HSE06 predicts that Ca2Cs4Cl4IBr3 (Amm2, orthorhombic) (uniaxial strain ∥ [010]: -0.5%) has a calculated minimum direct band gap of 5.468 eV, an E_strain of 0.097 meV/atom and an axial stress under uniaxial loading (tensile positive) of -0.135 GPa.

rVV10 predicts that InScBrI3 (P1) (on the lattice of AuScBrI3) has a calculated minimum direct band gap of 1.303 eV.

HSE06 gives CsYCdSe3 (Cmcm) a calculated minimum direct band gap of 3.163 eV. Experiment gives it an optical gap of 2.54 eV (for light along the 11.1 Å axis, at an unstated temperature, by optical absorption, on a single crystal).

HSE06 gives Al2Ge2O7 (P43212, tetragonal) a calculated minimum direct band gap of 5.162 eV.